{"compound": "ordered Zr₀.₅Ti₀.₅Si", "space_group": "Pmn2₁", "method": "PET-OMat-S (machine-learned potential)", "mean atomic volume [Å3/atom]": 16.4}
{"compound": "TaNbSeSTe2", "space_group": "P3m1", "system": "2 + 2 superlattice", "method": "r2SCAN+D3(BJ)", "mean atomic volume [Å3/atom]": 24.0}
{"compound": "ordered ZnSn₀.₅Si₀.₅O₃", "space_group": "R3", "method": "MACE-MPA-0 (machine-learned potential)", "mean atomic volume [Å3/atom]": 10.2}
{"compound": "Mn2SbAs", "space_group": "P-3m1", "system": "4 + 4 superlattice", "method": "PBEsol", "mean atomic volume [Å3/atom]": 16.8}
{"compound": "CNNbTa", "space_group": "Pmm2", "system": "(1+1) SL", "method": "PBEsol", "mean atomic volume [Å3/atom]": 11.0}
{"compound": "AgAu₂NaO₂", "space_group": "Cmme", "system": "(2+2) SL", "method": "PBEsol", "mean atomic volume [Å3/atom]": 17.8}
{"compound": "NbRu₂Ti", "space_group": "P4/mmm", "method": "PBEsol", "mean atomic volume [Å3/atom]": 14.7}
{"compound": "Nb2AsP", "space_group": "Cm", "method": "SevenNet-0 (machine-learned potential)", "mean atomic volume [Å3/atom]": 17.1}
{"compound": "HfZrNbNiSi4", "space_group": "P1", "system": "2 + 2 superlattice", "method": "PBE", "mean atomic volume [Å3/atom]": 15.8}
{"compound": "PdPtBiSn", "space_group": "P3m1", "system": "3 + 3 superlattice", "method": "PET-OMAD-S (machine-learned potential)", "mean atomic volume [Å3/atom]": 21.1}
{"compound": "KLiClI", "space_group": "R3m", "method": "PET-MAD-S 1.6+D3(BJ) (machine-learned potential)", "mean atomic volume [Å3/atom]": 27.9}
{"compound": "ordered Sn₀.₅Si₀.₂₅Ge₀.₂₅", "space_group": "P2/c", "system": "(2+2) SL", "method": "PET-OMAD-S (machine-learned potential)", "mean atomic volume [Å3/atom]": 27.6}
{"compound": "AlCCrMo", "space_group": "P6₃mc", "method": "LDA", "mean atomic volume [Å3/atom]": 11.8}
{"compound": "AsCdIZn", "space_group": "R3m", "method": "AM05", "mean atomic volume [Å3/atom]": 31.7}
{"compound": "Ag2Cu2NiPdSn2", "space_group": "Pm", "system": "2 + 2 superlattice", "method": "PBE", "mean atomic volume [Å3/atom]": 16.6}
{"compound": "scandium niobate", "space_group": "Cmmm", "method": "SevenNet-0 (machine-learned potential)", "mean atomic volume [Å3/atom]": 12.3}
{"compound": "C₂Cs₂Pt", "space_group": "P3̄m1", "method": "r2SCAN", "mean atomic volume [Å3/atom]": 29.4, "observed": "volume = 28.71 Å³/atom (diffraction)"}
{"compound": "Ge₂NiPt", "space_group": "Pmn2₁", "method": "SevenNet-l3i5 (machine-learned potential)", "mean atomic volume [Å3/atom]": 15.2}
{"compound": "NbSc", "space_group": "P6̄m2", "system": "(1+1) SL", "method": "PBE", "mean atomic volume [Å3/atom]": 20.6}
{"compound": "PbS₄SnTa₂", "space_group": "P3̄m1", "system": "(1+1) SL", "method": "PET-MAD-S 1.6 (machine-learned potential)", "mean atomic volume [Å3/atom]": 21.6}
{"compound": "HfSnGeSiO8", "space_group": "I-4", "system": "1 + 1 superlattice", "method": "MACE-MPA-0 (machine-learned potential)", "mean atomic volume [Å3/atom]": 10.4}
{"compound": "HfS₄Se₄Sn₃", "space_group": "R3m", "system": "(1+1) SL", "method": "PBEsol", "mean atomic volume [Å3/atom]": 24.6}
{"compound": "ordered Hf₀.₅Ti₀.₅W₀.₅Mo₀.₅Si₂", "space_group": "Pm", "system": "(2+2) SL", "method": "PET-MAD-S 1.6 (machine-learned potential)", "remark": "doubtful: it relaxed to a cell whose proportions differ from the given one's by over 8%", "mean atomic volume [Å3/atom]": 15.5}
{"compound": "GaLaPd₂Sb", "space_group": "Pma2", "system": "(2+2) SL", "method": "optB88-vdW", "mean atomic volume [Å3/atom]": 22.1}
{"compound": "magnesium antimonide", "space_group": "P3̄m1", "method": "PET-MAD-S 1.6 (machine-learned potential)", "mean atomic volume [Å3/atom]": 26.1, "observed": "volume = 26.18 Å³/atom (diffraction)"}
{"compound": "lanthanum digermanide", "space_group": "P6/mmm", "method": "r2SCAN", "mean atomic volume [Å3/atom]": 24.2}
{"compound": "rutile vanadium dioxide", "method": "PBEsol", "mean atomic volume [Å3/atom]": 9.6, "observed": "volume = 9.77 Å³/atom (diffraction)"}
{"compound": "Ag₂Au₂Pt", "space_group": "P2/m", "system": "(1+1) SL", "method": "PET-OMat-S (machine-learned potential)", "mean atomic volume [Å3/atom]": 17.2}
{"compound": "GaSbAl2N2As2", "space_group": "P3m1", "system": "2 + 2 superlattice", "method": "PBEsol", "mean atomic volume [Å3/atom]": 18.6}
{"compound": "ZnCdTi2C2Se2", "space_group": "Pmm2", "system": "2 + 2 superlattice", "method": "PBE", "mean atomic volume [Å3/atom]": 18.9}
{"compound": "O₄TaV", "space_group": "I4̄m2", "method": "CHGNet 0.3.0 (machine-learned potential)", "mean atomic volume [Å3/atom]": 12.7}
{"compound": "GePdPtSi", "space_group": "Pc", "system": "(2+2) SL", "method": "PET-OMAD-S (machine-learned potential)", "mean atomic volume [Å3/atom]": 15.4}